Calculated properties

Formula & Space group & System & Theory & Result & experiment \\
\hline
AlO(OH) & Pmn21 & - & at 1064 nm, r2SCAN carried to HSE06's gap by Miller's rule & largest nonlinear optical coefficient d at 1064 nm with all waves polarised in the same direction 0.71 pm/V; powder SHG coefficient at 1064 nm 0.41 pm/V; phase-matched figure of merit d_eff²/n³ at 1064 nm 0.033 pm²/V²; maximum phase-matched d$_{eff}$ at 1064 nm 0.41 pm/V & - \\
trigonal Cs$_{2}$LaLuS$_{4}$ & P$\bar{3}$m1 & - & r²SCAN & electronic contribution to the dielectric constant 4.62 & - \\
rhombohedral InNaO$_{2}$ & R$\bar{3}$m & - & r2SCAN+rVV10 & electron density-of-states effective mass 0.30 m₀; smallest principal value of the conduction-band effective mass tensor 0.29 m₀; m*$_{e}$ along the heaviest axis 0.35 m₀; interband spacing to the next-higher band at the electron band edge 3.96 eV; hole density-of-states effective mass 9.77 m₀; m$_{h}$* along the lightest direction 2.16 m₀ & - \\
orthorhombic GaI & Cmcm & - & r²SCAN & electronic contribution to the dielectric constant 9.38 & - \\
vacancy-ordered double perovskite Br$_{6}$Cs$_{2}$Zr & - & - & r2SCAN+rVV10 & magnetization M 0.00 μ_B/atom & - \\
cubic Tc$_{2}$TiZr & Fm$\bar{3}$m & - & r²SCAN & logarithmic moment ω$_{log}$ of the Eliashberg spectral function at the r2SCAN level 19.8 meV; clean-limit London penetration depth (r2SCAN) 34 nm; ξ$_{clean}$ (r²SCAN) 687 nm; λ⟨ω²⟩ (r2SCAN) 215 meV²; clean-limit depairing current density 13 MA/cm² & - \\
tetragonal MgRuSb & P4/nmm & - & a learned potential, Reuss's bound at 300 K, on a structure that the potential relaxed and DFT didn't & K$_{R}$ (300 K, MLIP) 94.4 GPa & - \\
BaPtAs & P-6m2 & - & r2SCAN+rVV10 & magnetization M 0.00 μ_B/atom & - \\
KLaS2 & R-3m & - & r²SCAN & magnetization M 0.00 μ_B/atom & - \\
rhombohedral Cd$_{3}$O$_{6}$Te & R3 & - & HSE & atomic volume 12.9 Å³ per atom & - \\
orthorhombic BaHf$_{2}$O$_{5}$ & Cmmm & temperature: 300 & Boltzmann equation in PET-OMAD (on a structure that the potential relaxed and DFT didn't) & isotropic average of the lattice thermal conductivity κ$_{l}$ at 300 K from MLP-based BTE calculations 7.57 W/m-K & - \\
A15 Zr3Sn & Pm-3n & - & r²SCAN & formation energy from the elements -0.40 eV/atom & - \\
rhombohedral BaO$_{2}$Sr & R$\bar{3}$m & - & r2SCAN+rVV10 & calculated direct gap E$_{g}$^dir 2.96 eV & - \\
icosahedral boron arsenide (AsB$_{6}$) & - & - & r²SCAN & formation energy from the elements -0.21 eV/atom & - \\
orthorhombic BaF$_{5}$Sb & Pbcm & - & r²SCAN & formation energy from the elements -3.27 eV/atom & - \\
PdGaGe & F-43m & - & linear response in r2SCAN & electron-phonon coupling constant λ (r2SCAN) 0.73 & - \\
orthorhombic BaLiLuO$_{3}$ & Cmcm & temperature: 400, grain: 100 & Boltzmann equation in PET-MAD, on a structure that the potential relaxed and DFT didn't & isotropic average of the lattice thermal conductivity κ$_{l}$ at 400 K from MLP-based BTE calculations 3.36 W/m-K; maximum directional lattice thermal conductivity κ$_{lat}$ at T = 400 K (BTE with MLIP force constants) 4.65 W/m-K; lattice thermal conductivity along the least conductive direction at 400 K (BTE, machine-learned potential) 1.98 W/m-K; max-to-min anisotropy ratio of the phonon thermal conductivity at 400 K from BTE calculations with a machine-learned force field 2.35; isotopically pure mean κ$_{L}$ at 400 K (MLIP, BTE) 3.39 W/m-K; average phonon broadening relative to mode frequency at 400 K from the BTE with a machine-learning force field 3.8 % & - \\
CsYCdTe3 & Cmcm & - & r2SCAN+rVV10 & dn_avg/dP 54.25 10⁻³ per GPa; largest stress-optical coefficient 23.93 per TPa; maximum acousto-optical figure of merit n⁶p²/(ρv³) for longitudinal sound waves 171 10⁻¹⁵ s³/kg; max. Brillouin FOM (n⁷p²/ρv) 1222.1 10⁻⁹ m² s/kg & - \\
orthorhombic K$_{2}$O$_{5}$Si$_{2}$ & Fdd2 & - & r2SCAN+rVV10 & atomic volume 15.8 Å³ per atom & K2O5Si2 (Cc): volume = 15.15 Å³/atom (150 K, diffraction) \\
orthorhombic Ba$_{5}$P$_{10}$Zn$_{44}$ & Cmmm & - & r²SCAN & ρ$_{calc}$ 6.33 g cm⁻³; decomposition energy (negative if stable) 57 meV/atom; cohesive energy (E$_{coh}$) 2.15 eV/atom; DOS at E$_{F}$ 0.20 per eV per atom & - \\
cubic Hg$_{2}$IN & Fd$\bar{3}$m & - & r2SCAN+rVV10 & formation energy from the elements 0.23 eV/atom & - \\
monoclinic H$_{2}$MoTa$_{2}$ & C2/c & - & r²SCAN & magnetization M 0.00 μ_B/atom & - \\
Cs2KBiCl6 & R-3 & - & r2SCAN+rVV10 & magnetization M 0.00 μ_B/atom & - \\
RuAsP & Pmn21 & - & vdW-DF3-opt2 & magnetization M 0.00 μ_B/atom & - \\